Computed values

Calculations on PbTiN₂ (R3̄m) with PET-OMat-S (machine-learned potential) yield an isotropic shear modulus μ (Hill approximation) of 80.62 GPa, an isotropic Young's modulus in the Voigt–Reuss–Hill (VRH) scheme of 204.7 GPa, an elastic tensor component C11 of 286.4 GPa, an elastic tensor component C12 of 89.00 GPa, an elastic tensor component C13 of 74.76 GPa and an elastic tensor component C33 of 281.7 GPa.
Calculations on GaSb with PET-OMat-S (machine-learned potential) yield an isotropic shear modulus μ (Hill approximation) of 30.08 GPa, an isotropic Young's modulus in the Voigt–Reuss–Hill (VRH) scheme of 74.00 GPa, an elastic tensor component C11 of 74.13 GPa, an elastic tensor component C12 of 31.41 GPa, an elastic tensor component C44 of 37.85 GPa and a Hill-averaged Poisson ratio of 0.230. Measurements on it find a shear modulus of 34.2 GPa (isotropic average of measured elastic constants), a Young's modulus of 85 GPa (polycrystal, 298 K), a C11 of 88.5 GPa (ZnS type, single crystal, adiabatic), a C12 of 40.4 GPa (single crystal, 298 K, adiabatic), a C44 of 43.2 GPa (cubic) and a Poisson's ratio of 0.31 (zincblende).
With PET-MAD-S 1.6 (machine-learned potential), we obtain for In₆P₅As (C222) an isotropic shear modulus μ (Hill approximation) of 28.68 GPa, an isotropic Young's modulus in the Voigt–Reuss–Hill (VRH) scheme of 74.69 GPa, a Hill-averaged Poisson ratio of 0.302, an estimated Vickers hardness (empirical correlation) of 4.330 GPa, a polycrystalline P-wave velocity of 4.562 km/s and a polycrystalline shear wave velocity of 2.429 km/s.
With PET-MAD-S 1.6 (machine-learned potential), we obtain for TiW₂NbSi₄ (Pmm2) (remark: doubtful: it relaxed to a cell whose proportions differ from the given one's by over 8%) an isotropic shear modulus μ (Hill approximation) of 84.78 GPa, an isotropic Young's modulus in the Voigt–Reuss–Hill (VRH) scheme of 216.8 GPa, a Hill-averaged Poisson ratio of 0.278, a polycrystalline P-wave velocity of 5.777 km/s, a polycrystalline shear wave velocity of 3.201 km/s and a Debye temperature from elastic constants of 425.1 K.
With MACE-MPA-0 (machine-learned potential), we obtain for Pt3Pd3Sb2 (I-4m2) an isotropic shear modulus μ (Hill approximation) of 31.95 GPa, an isotropic Young's modulus in the Voigt–Reuss–Hill (VRH) scheme of 90.16 GPa, an elastic tensor component C11 of 205.3 GPa, an elastic tensor component C12 of 150.2 GPa, an elastic tensor component C13 of 154.9 GPa and an elastic tensor component C33 of 189.7 GPa.
With SevenNet-l3i5 (machine-learned potential), we obtain for MgZnGe₂O₆ (R3) an isotropic shear modulus μ (Hill approximation) of 70.55 GPa, an isotropic Young's modulus in the Voigt–Reuss–Hill (VRH) scheme of 184.7 GPa, an elastic tensor component C11 of 316.4 GPa, an elastic tensor component C12 of 133.6 GPa, an elastic tensor component C13 of 78.63 GPa and an elastic tensor component C33 of 254.7 GPa.
Calculations on Ga₄P₂AsSb (Cm) with MACE-MPA-0 (machine-learned potential) yield an isotropic shear modulus μ (Hill approximation) of 32.43 GPa, an isotropic Young's modulus in the Voigt–Reuss–Hill (VRH) scheme of 83.04 GPa, a Hill-averaged Poisson ratio of 0.280, an estimated Vickers hardness (empirical correlation) of 4.897 GPa, a polycrystalline P-wave velocity of 4.744 km/s and a polycrystalline shear wave velocity of 2.621 km/s.
Calculations on ScPO4 (I-4) with PBE+D3(BJ)-ATM yield an isotropic shear modulus μ (Hill approximation) of 5.83 GPa, an isotropic Young's modulus in the Voigt–Reuss–Hill (VRH) scheme of 14.00 GPa, an elastic tensor component C11 of 26.48 GPa, an elastic tensor component C12 of -11.98 GPa and an elastic tensor component C13 of 4.74 GPa.
With PET-OMAD-S (machine-learned potential), we obtain for InAl₂As₃ (P3m1) an isotropic shear modulus μ (Hill approximation) of 30.44 GPa, an isotropic Young's modulus in the Voigt–Reuss–Hill (VRH) scheme of 78.51 GPa, an elastic tensor component C11 of 108.5 GPa, an elastic tensor component C12 of 41.59 GPa, an elastic tensor component C13 of 34.56 GPa and an elastic tensor component C33 of 121.4 GPa.
Calculations on Ag6SiSb (Pmm2) with PET-OMAD-S (machine-learned potential) yield an isotropic shear modulus μ (Hill approximation) of 20.08 GPa and an isotropic Young's modulus in the Voigt–Reuss–Hill (VRH) scheme of 56.37 GPa.
Calculations on KNaTiF₆ (F4̄3m) with PBE yield an isotropic shear modulus μ (Hill approximation) of 16.46 GPa, an isotropic Young's modulus in the Voigt–Reuss–Hill (VRH) scheme of 42.20 GPa, an elastic tensor component C11 of 64.24 GPa, an elastic tensor component C12 of 16.22 GPa and an elastic tensor component C44 of 12.74 GPa.
Calculations on Eu₃CoO₄ (Pm3̄m) with MACE-MPA-0 (machine-learned potential) yield an isotropic shear modulus μ (Hill approximation) of 62.26 GPa, an isotropic Young's modulus in the Voigt–Reuss–Hill (VRH) scheme of 154.1 GPa, an elastic tensor component C11 of 204.5 GPa, an elastic tensor component C12 of 44.57 GPa, an elastic tensor component C44 of 52.62 GPa and a Hill-averaged Poisson ratio of 0.238.
With PET-MAD-S 1.6 (machine-learned potential), we obtain for WMoN₂ (Pmm2) an isotropic shear modulus μ (Hill approximation) of 117.7 GPa and an isotropic Young's modulus in the Voigt–Reuss–Hill (VRH) scheme of 313.4 GPa.
Calculations on Ag₂TaNbO₆ (Fm3̄m) with SevenNet-l3i5 (machine-learned potential) yield an isotropic shear modulus μ (Hill approximation) of 78.09 GPa, an isotropic Young's modulus in the Voigt–Reuss–Hill (VRH) scheme of 207.4 GPa, an elastic tensor component C11 of 385.5 GPa, an elastic tensor component C12 of 108.7 GPa and an elastic tensor component C44 of 52.19 GPa.
Calculations on 1T-SnSe₂ (P3̄m1) with PET-OMAD-S+D3(BJ) (machine-learned potential) yield an isotropic shear modulus μ (Hill approximation) of 20.62 GPa, an isotropic Young's modulus in the Voigt–Reuss–Hill (VRH) scheme of 54.41 GPa, an elastic tensor component C11 of 110.8 GPa, an elastic tensor component C12 of 41.41 GPa, an elastic tensor component C13 of 37.67 GPa and an elastic tensor component C33 of 46.45 GPa.
Calculations on cubic SrSnO3 (Pm-3m) with MACE-MPA-0 (machine-learned potential) yield an isotropic shear modulus μ (Hill approximation) of 85.53 GPa, an isotropic Young's modulus in the Voigt–Reuss–Hill (VRH) scheme of 213.1 GPa, an elastic tensor component C11 of 273.7 GPa, an elastic tensor component C12 of 72.70 GPa and an elastic tensor component C44 of 76.78 GPa.
Calculations on ReO3-type WO₃ with LDA yield an isotropic shear modulus μ (Hill approximation) of 136.1 GPa, an isotropic Young's modulus in the Voigt–Reuss–Hill (VRH) scheme of 347.8 GPa, an elastic tensor component C11 of 678.4 GPa, an elastic tensor component C12 of 52.08 GPa and an elastic tensor component C44 of 71.84 GPa.
Calculations on Ge3CO8 (C2) with SevenNet-0+D3(BJ) (machine-learned potential) yield an isotropic shear modulus μ (Hill approximation) of 28.55 GPa and an isotropic Young's modulus in the Voigt–Reuss–Hill (VRH) scheme of 66.89 GPa.
Calculations on Sr₂ZrHfO₆ (P4mm) with MACE-MPA-0 (machine-learned potential) yield an isotropic shear modulus μ (Hill approximation) of 61.15 GPa, an isotropic Young's modulus in the Voigt–Reuss–Hill (VRH) scheme of 160.4 GPa, an elastic tensor component C11 of 300.8 GPa, an elastic tensor component C12 of 78.54 GPa, an elastic tensor component C13 of 82.69 GPa and an elastic tensor component C33 of 206.8 GPa.
With MACE-MPA-0 (machine-learned potential), we obtain for La₃Y₃TaNbSe₁₄ (P1) an isotropic shear modulus μ (Hill approximation) of 17.19 GPa, an isotropic Young's modulus in the Voigt–Reuss–Hill (VRH) scheme of 44.83 GPa, a Hill-averaged Poisson ratio of 0.304, a polycrystalline P-wave velocity of 3.252 km/s, a polycrystalline shear wave velocity of 1.726 km/s and a Debye temperature from elastic constants of 191.4 K.
With LDA, we obtain for CsSnBr₃ (Pm3̄m) (on the lattice of CsSnI3) an isotropic shear modulus μ (Hill approximation) of 7.01 GPa, an isotropic Young's modulus in the Voigt–Reuss–Hill (VRH) scheme of 17.67 GPa, an elastic tensor component C11 of 30.79 GPa, an elastic tensor component C12 of 3.05 GPa and an elastic tensor component C44 of 4.27 GPa.
With LDA, we obtain for Be₂SbI (P3m1) (remark: doubtful) an isotropic shear modulus μ (Hill approximation) of 21.13 GPa, an isotropic Young's modulus in the Voigt–Reuss–Hill (VRH) scheme of 52.78 GPa, an elastic tensor component C11 of 102.8 GPa, an elastic tensor component C12 of 47.38 GPa, an elastic tensor component C13 of 2.88 GPa and an elastic tensor component C33 of 46.67 GPa.
With MACE-MPA-0 (machine-learned potential), we obtain for FePtNi6 (P4/mmm) an isotropic shear modulus μ (Hill approximation) of 93.75 GPa, an isotropic Young's modulus in the Voigt–Reuss–Hill (VRH) scheme of 245.1 GPa, an elastic tensor component C11 of 290.4 GPa, an elastic tensor component C12 of 176.6 GPa, an elastic tensor component C13 of 171.2 GPa and an elastic tensor component C33 of 288.7 GPa.
With rVV10, we obtain for MnMgCl₂Br₂ (C2/m) an isotropic shear modulus μ (Hill approximation) of 10.97 GPa, an isotropic Young's modulus in the Voigt–Reuss–Hill (VRH) scheme of 28.36 GPa and a maximum atom-resolved spin moment of 4.351 μ_B.
With PET-OMAD-S (machine-learned potential), we obtain for Si (C2/m) an isotropic shear modulus μ (Hill approximation) of 47.42 GPa, an isotropic Young's modulus in the Voigt–Reuss–Hill (VRH) scheme of 119.1 GPa, a Hill-averaged Poisson ratio of 0.256, an estimated Vickers hardness (empirical correlation) of 7.160 GPa, a polycrystalline P-wave velocity of 8.032 km/s and a polycrystalline shear wave velocity of 4.601 km/s. As measured, Si (Fd-3m) has a shear modulus of 66.2 GPa, a Young's modulus of 169 GPa (along cantilever length), a microindentation hardness of 11.27 GPa, a longitudinal speed of sound of 8429 m/s and a transverse speed of sound of 5.39 km/s (single crystal). As measured, Si (cubic, Fd-3m) has a Poisson's ratio of 0.28.
With PBE, we obtain for Cd2HgS2Se (P3m1) an isotropic shear modulus μ (Hill approximation) of 15.77 GPa, an isotropic Young's modulus in the Voigt–Reuss–Hill (VRH) scheme of 42.75 GPa, an elastic tensor component C11 of 75.42 GPa, an elastic tensor component C12 of 38.63 GPa, an elastic tensor component C13 of 33.52 GPa and an elastic tensor component C33 of 81.08 GPa.
Calculations on NbSiC₂ (P3m1) with PET-MAD-S 1.6 (machine-learned potential) yield an isotropic shear modulus μ (Hill approximation) of 103.0 GPa, an isotropic Young's modulus in the Voigt–Reuss–Hill (VRH) scheme of 263.3 GPa, an elastic tensor component C11 of 350.2 GPa, an elastic tensor component C12 of 90.00 GPa, an elastic tensor component C13 of 126.9 GPa and an elastic tensor component C33 of 409.9 GPa.
Calculations on FeIn₂TiO₆ (P6̄m2) with PET-OMat-S (machine-learned potential) yield an isotropic shear modulus μ (Hill approximation) of 62.30 GPa, an isotropic Young's modulus in the Voigt–Reuss–Hill (VRH) scheme of 163.3 GPa, an elastic tensor component C11 of 238.9 GPa, an elastic tensor component C12 of 138.2 GPa, an elastic tensor component C13 of 85.13 GPa and an elastic tensor component C33 of 211.4 GPa.
With MACE-MPA-0 (machine-learned potential), we obtain for Ag2NiSn (Pm) an isotropic shear modulus μ (Hill approximation) of 15.22 GPa, an isotropic Young's modulus in the Voigt–Reuss–Hill (VRH) scheme of 42.49 GPa, a Hill-averaged Poisson ratio of 0.396, a polycrystalline P-wave velocity of 3.073 km/s, a polycrystalline shear wave velocity of 1.276 km/s and a Debye temperature from elastic constants of 165.7 K.
With PW91+U, we obtain for GeSiO4 (Cmmm) an isotropic shear modulus μ (Hill approximation) of 158.7 GPa and an isotropic Young's modulus in the Voigt–Reuss–Hill (VRH) scheme of 390.2 GPa.
With MACE-MPA-0 (machine-learned potential), we obtain for InB₂PAs₂ (P3m1) an isotropic shear modulus μ (Hill approximation) of 28.91 GPa, an isotropic Young's modulus in the Voigt–Reuss–Hill (VRH) scheme of 77.52 GPa, an elastic tensor component C11 of 121.1 GPa, an elastic tensor component C12 of 37.20 GPa, an elastic tensor component C13 of 74.10 GPa and an elastic tensor component C33 of 140.4 GPa.
Calculations on In₂GaAlSe₆ (P6̄m2) with MACE-MPA-0 (machine-learned potential) yield an isotropic shear modulus μ (Hill approximation) of 13.57 GPa, an isotropic Young's modulus in the Voigt–Reuss–Hill (VRH) scheme of 37.74 GPa, an elastic tensor component C11 of 77.77 GPa, an elastic tensor component C12 of 68.37 GPa, an elastic tensor component C13 of 32.46 GPa and an elastic tensor component C33 of 97.77 GPa.